DFT results

[DFT-HSE06] Sn3ZnRh4Sr2 in P-4m2, no. 115: bulk modulus = 100 GPa
[DFT-PBEsol] Al3Au2IrZrHf2 in Amm2, no. 38: bulk modulus = 159 GPa
[DFT-PBEsol] Mn3Ge in R-3m: bulk modulus = 216 GPa [experiment: Mn3Ge (hexagonal kagome, antiferromagnetic, P63/mmc): bulk modulus 65.9 GPa (single crystal, 300 K, resonant ultrasound spectroscopy)]
[SevenNet-l3i5 (machine-learned potential)] Zn2CaRb2Se4 in C2/m, no. 12: bulk modulus = 23 GPa
[PET-OMAD-S (machine-learned potential)] ordered Cu2ZrTe0.5S2.5 in Cm, no. 8: bulk modulus = 60 GPa
[SevenNet-l3i5 (machine-learned potential)] MgLaNi2Si2 in P-3m1: bulk modulus = 110 GPa
[SevenNet-l3i5 (machine-learned potential)] Co3Fe in P-3m1, no. 164: bulk modulus = 195 GPa
[PET-MAD-S 1.6 (machine-learned potential)] Nb4ZnSnC2 in P-6m2: bulk modulus = 144 GPa
[DFT-PBEsol] ordered Hf0.5Zr0.5Cu3 in R-3, no. 148: bulk modulus = 153 GPa
[PET-OMat-S (machine-learned potential)] Zn4Pt4Rh3IrSc4 in P-43m, no. 215: bulk modulus = 155 GPa
[WC] ordered Zn0.5Cd0.5O2 in P21/c, no. 14: bulk modulus = 137 GPa
[PET-OMat-S (machine-learned potential)] MoCo3Ge4 in R3: bulk modulus = 151 GPa
[DFT-PBEsol] ordered Hf0.5Zr0.25Ti0.25PdGe2 in I4mm, no. 107: bulk modulus = 134 GPa
[DFT-r2SCAN] BaLa2Co in R3m: bulk modulus = 20 GPa
[DFT-PBEsol] Zn2Ca2Sr in Cmmm, no. 65: bulk modulus = 26 GPa
[DFT-PBEsol] Zn5Mg2O7 in Immm, no. 71: bulk modulus = 178 GPa
[DFT-HSE06] RbSrSb in P4/nmm: bulk modulus = 16 GPa
[MACE-MPA-0+D3(BJ) (machine-learned potential)] ordered MgZn2In1.5Ga0.5O6 in Pm, no. 6: bulk modulus = 126 GPa
[AM05] TaNbO5 in Cm: bulk modulus = 75 GPa
[PET-MAD-S 1.6 (machine-learned potential)] Re6VTa4Si in Amm2, no. 38: bulk modulus = 213 GPa
[PET-MAD-S 1.6 (machine-learned potential)] Ta3Hf2Si4 in P21/c, no. 14: bulk modulus = 167 GPa
[PET-OMAD-S (machine-learned potential)] InNb8 in I4/mmm, no. 139: bulk modulus = 142 GPa
[PET-OMat-S (machine-learned potential)] Zr2Ti2Fe2As3 in Amm2 (remark: doubtful: it relaxed to a cell whose proportions differ from the given one's by over 8%): bulk modulus = 139 GPa
[PET-MAD-S 1.6 (machine-learned potential)] ordered In0.2Ga0.8P0.2As0.8 in Imm2, no. 44: bulk modulus = 63 GPa